formula & space group & system & experiment & theory & remark & result \\
\hline
rhombohedral MgZnO₂ & R3̄m & (112̄0) slab, 6.1 Å thick film & - & LDA & - & conduction band minimum below the vacuum level 4.4 eV \\
hexagonal ScAuGe & P6₃mc & (112̄0) slab, 4.3 Å thick film & - & MACE-MPA-0 (machine-learned potential) & doubtful: the cells may differ in a second way, such as a distortion that only some of them made, so their differences needn't come from the stated change & E_surf 1.1 J/m2 \\
hexagonal TaW₂N₃ & P6̄m2 & neutral tantalum vacancy (V_Ta), 24-atom supercell, referenced to the pure elements & - & PBE & - & defect formation enthalpy ΔHf 0.0 eV \\
tetragonal CdAl₂S₄ & I4₁/amd & bismuth-on-cadmium substitution (Bi_Cd), substituted fraction x = 1/4 & - & vdW-DF2 & doubtful: it includes the strain energy of another functional's geometry & substitution energy 2.9 eV \\
Ba3P4 & Fdd2 & (010) surface, 9.2 Å film & - & HSE06@PBE & - & calculated electronic band gap 1.2 eV \\
WMoO6 & Pm & - & - & rev-vdW-DF2 & - & ΔEf -2.1 eV/atom \\
tetragonal Ga₂AlP₂As & I4̄m2 & (100) slab, 3.9 Å thick film & - & r²SCAN & - & calculated minimum direct band gap 2.167 eV \\
trigonal InGa₂P₂Sb & P3m1 & (112̄0) slab, 4.1 Å thick film & - & PBEsol & - & conduction band minimum below the vacuum level 3.8 eV \\
rhombohedral Ge₇Si₃ & R3m & - & - & optB88-vdW & - & calculated HOMO-LUMO gap 0.098 eV \\
orthorhombic RuMnO₄ & Cmmm & (010) slab, 6.4 Å thick film & - & optB86b-vdW & doubtful & magnetic moment 0.2 μB per atom \\
Zr₂Pt₂SeS₇ & - & atomically thin sheet & - & PBE & doubtful & conduction band minimum below the vacuum level 5.2 eV \\
K₃TaO₈ & I4̄2m & substitutional rubidium on the potassium site (8-fold site), 1/6 substitution & - & PET-OMAD-S+D3(BJ) (machine-learned potential) & - & substitution energy 0.1 eV \\
monoclinic LaFe₂Ir₂As₁₂ & C2/m & - & - & PBEsol & - & density of states N(E) averaged over approximately EF ± 0.4 eV 0.292 states/eV per atom \\
monoclinic Mg₂Cd₂S₂TeSe & Pm & - & - & PBE+D2 & doubtful: it includes the strain energy of another functional's geometry & ΔEf -0.8 eV/atom \\
ceria (CeO₂) & Fm3̄m & - & smallest direct gap = 3.27 eV (cubic fluorite, powder, UV-vis absorption) & RPBE & - & calculated minimum direct band gap 1.878 eV \\
monoclinic HfZrSe₂Te₂ & Pm & - & - & PBE+D3(BJ) & - & atomic volume 26 Å³ per atom \\
tetragonal LaYSi & I4/mmm & (100) slab, 4.4 Å thick film & - & optB88-vdW & - & vacuum work function 1.8 eV \\
orthorhombic TaMo₃S₈ & Imm2 & - & - & PBE+D3(BJ) & doubtful & density of states N(E) averaged over approximately EF ± 0.4 eV 0.229 states/eV per atom \\
monoclinic GaAlB₄N₆ & Cm & zinc-on-aluminum substitution (Zn_Al), substituted fraction x = 1/6 & - & MACE-MPA-0 (machine-learned potential) & - & substitution energy 2.6 eV \\
α-CdSO₄ & - & nitrogen-on-oxygen substitution (N_O) (site 3 of 3), substituted fraction x = 1/16 & - & LDA & - & M_tot per cell 1 μB; maximum atom-resolved spin moment 0.813 μB \\
tetragonal KNaPdH₄ & I4̄m2 & - & - & PBEsol & - & average ε∞ 3.234; n∞ (orientational average) 1.798; optical anisotropy Δn (ne − no) -0.050 \\
monoclinic TaWMo₂S₈ & Cm & atomically thin sheet, 2-layer & - & rev-vdW-DF2 & - & vacuum work function 6.0 eV \\
monoclinic Sn₃Ge₄Si₃ & Cm & aluminum-on-silicon substitution (Al_Si) (site 2 of 3), substituted fraction x = 1/9 & - & PET-MAD-S 1.6 (machine-learned potential) & - & substitution energy 0.2 eV \\
monoclinic GeSi₃O₈ & C2 & neutral silicon vacancy (V_Si) (site 2 of 2), cell size N_atoms = 24 & - & HSE06@PBE & - & calculated largest energy gap near the Fermi level 2.895 eV; calculated HOMO-LUMO gap 2.075 eV; M_tot per cell 4 μB; maximum atom-resolved spin moment 0.580 μB \\
tetragonal VMnP & P4/nmm & (100) slab, 3.5 Å thick film & - & PBE & - & magnetic moment 1.0 μB per atom \\
InAlO3 & R3c & - & - & PBE & doubtful & hole effective mass mh* harmonically averaged over directions 2.641 m0 \\
CoSi₂ & - & thin film exposing the (110) face, t ≈ 8 Å, outermost Si atoms replaced with Ti & - & LDA & - & density of states N(E) averaged over approximately EF ± 0.2 eV 0.793 states/eV per atom \\
monoclinic TaNbP₂ & Pc & (010) slab, 9.4 Å thick film & - & PBEsol & - & E_surf 2.5 J/m2 \\
monoclinic CuGaBr₄ & P2/m & atomically thin sheet, 3-layer & - & PBEsol+D3(BJ) & - & ionization energy 4.9 eV \\
orthorhombic AlGaB₂N₄ & Amm2 & - & - & PBEsol & - & empirical Vickers hardness estimate 27.07 GPa; speed of sound (longitudinal, polycrystalline) 10.71 km/s; aggregate shear-wave velocity VS 6.377 km/s; θD^el 1042 K \\
Si-III & - & (110) slab, 9.4 Å slab, dangling bonds saturated with H & - & PBE & - & conduction band minimum below the vacuum level 4.0 eV \\
vacancy-ordered double perovskite Rb₂SnCl₆ & - & (111) slab, 11.7 Å thick film & - & r²SCAN & - & mean distance to the closest neighbouring atom 2.682 angstrom; slab thickness between the outermost nuclei 8.704 angstrom; shortest interatomic distance 2.438 angstrom \\